First-principles data

Formula  Space group  System  Theory  Calculated electronic band gap [eV]  measured
barium zirconium borate  R$\bar{3}$  -  evGW0  7.5  -
GaGeO$_{3}$  P$\bar{3}$1m  -  DFT (r2SCAN)  3.0  -
ordered Ta$_{0.5}$Nb$_{0.5}$ON  P2$_{1}$  -  DFT (r2SCAN)  2.1  -
ordered Mg$_{0.5}$Hg$_{0.5}$Se  I$\bar{4}$2d  -  DD-r2SCANH with spin-orbit coupling  1.9  -
zinc-blende AlAs  F-43m  -  evGW0  2.5  band gap 2.13 eV (zincblende, 300 K, indirect)
8H-zinc sulfide  -  -  hybrid DFT (HSE06)  3.4  band gap 3.83 eV (8H)
BaSnS$_{3}$  Pnma  -  hybrid DFT (HSE06)  1.7  -
Na$_{7}$Al$_{3}$O$_{8}$  P$\bar{1}$  -  DFT (r2SCAN)  3.5  -
calcium bismuth tantalate  Cmc2$_{1}$  start: r²SCAN  GW (G0W0 from r2SCAN)  4.7  -
Ca$_{2}$Ga$_{2}$Se$_{2}$S$_{3}$  P$\bar{3}$m1  -  G0W0 with spin-orbit coupling  2.4  -
zinc succinate  C2/c  -  r2SCAN+rVV10  5.3  -
Hf$_{2}$NiGa$_{3}$  Cm  -  DFT (r2SCAN)  0.0  -
Y$_{4}$NiGe$_{8}$  Pmm2  -  DFT (r2SCAN)  0.0  -
SrBiS$_{2}$F  P4/nmm  -  r2SCAN+rVV10  1.0  band gap 1.07 eV (tetragonal layered, powder, optical absorption)
zincblende magnesium sulfide  -  -  hybrid DFT (HSE06)  4.6  -
ordered Ba$_{3}$Sb$_{0.5}$P$_{1.5}$  P2$_{1}$/m  -  hybrid DFT (HSE06)  1.1  -
Ca2PI  R-3m  -  DD-r2SCANH with spin-orbit coupling  2.8  -
HgGa4Sb4Te  R3m  -  hybrid DFT (HSE06)  0.6  -
Lu$_{2}$MoO$_{6}$  C2/c  -  hybrid DFT (HSE06)  3.2  -
Ba$_{3}$Bi$_{2}$TeO$_{9}$  P$\bar{3}$c1  -  hybrid DFT (HSE06)  3.1  -
Ga2GeO5  Pnnm  -  DD-r2SCANH with spin-orbit coupling  6.2  -